Volume: theory against experiment

### RbErS2 (R-3m)
| source | value | notes |
|---|---|---|
| SevenNet-0 (machine-learned potential) | 27.25 Å³/atom | calculated |
| r2SCAN+rVV10 | 26.31 Å³/atom | calculated |
| r2SCAN | 26.72 Å³/atom | calculated |
| PBEsol | 26.12 Å³/atom | calculated |
| MACE-MPA-0+D3(BJ) (machine-learned potential) | 26.2 Å³/atom | calculated |
| expt. | 26.67 Å³/atom | 293 K, diffraction |

### C2H7GdO8S (P-1)
| source | value | notes |
|---|---|---|
| r2SCAN+rVV10 | 9.05 Å³/atom | calculated |
| expt. | 9.39 Å³/atom | 293 K, diffraction |

### C11H8BrN3O (P-1)
| source | value | notes |
|---|---|---|
| rVV10 | 10.42 Å³/atom | calculated |
| HSE06+D3 | 10.87 Å³/atom | calculated |
| r2SCAN+D3(BJ) | 10.41 Å³/atom | calculated |
| PET-OMat-S+D3(BJ) (machine-learned potential) | 10.64 Å³/atom | calculated |
| r2SCAN+rVV10 | 10.28 Å³/atom | calculated |
| expt. | 10.80 Å³/atom | 173 K, diffraction |

### gamma-YH3 (P-3c1)
| source | value | notes |
|---|---|---|
| r2SCAN | 9.56 Å³/atom | calculated |
| expt. | 9.57 Å³/atom | diffraction |

### C6H5Cl2N (P21/c)
| source | value | notes |
|---|---|---|
| r2SCAN+rVV10 | 11.27 Å³/atom | calculated |
| expt. | 12.62 Å³/atom | 293 K, diffraction |
| expt. | 11.76 Å³/atom | 120 K, diffraction |

### monoclinic Ba2CoSi2O7
| source | value | notes |
|---|---|---|
| r2SCAN+U | 14.97 Å³/atom | calculated |
| PBE+U | 15.39 Å³/atom | calculated |
| expt. | 14.91 Å³/atom | diffraction |

### Na2TiSi4O11·2H2O (P21/c)
| source | value | notes |
|---|---|---|
| r2SCAN | 11.09 Å³/atom | calculated |
| expt. | 11.09 Å³/atom | diffraction |

### K3Ir(CN)6 (Pbcn)
| source | value | notes |
|---|---|---|
| r2SCAN | 18.87 Å³/atom | calculated |
| expt. | 18.91 Å³/atom | 296 K, diffraction |

### Lu2Te4O11 (C2/c)
| source | value | notes |
|---|---|---|
| r2SCAN | 14.13 Å³/atom | calculated |
| HSE06 | 14.34 Å³/atom | calculated |
| r2SCAN+rVV10 | 13.79 Å³/atom | calculated |
| expt. | 13.98 Å³/atom | 293 K, diffraction |

### TbAu2In (Fm-3m)
| source | value | notes |
|---|---|---|
| SevenNet-l3i5 (machine-learned potential) | 21.63 Å³/atom | calculated |
| MACE-MPA-0 (machine-learned potential) | 21.62 Å³/atom | calculated |
| PBE | 21.83 Å³/atom | calculated |
| r2SCAN | 21 Å³/atom | calculated |
| PBEsol | 20.51 Å³/atom | calculated |
| expt. | 20.65 Å³/atom | diffraction |

### CaB2O2(OH)4 (C2/c)
| source | value | notes |
|---|---|---|
| r2SCAN | 8.11 Å³/atom | calculated |
| r2SCAN+rVV10 | 7.99 Å³/atom | calculated |
| expt. | 8.18 Å³/atom | diffraction |

### GdAl3(BO3)4 (R32)
| source | value | notes |
|---|---|---|
| PBE+U | 9.33 Å³/atom | calculated |
| r2SCAN | 9.07 Å³/atom | calculated |
| PBE | 9.33 Å³/atom | calculated |
| expt. | 9.06 Å³/atom | diffraction |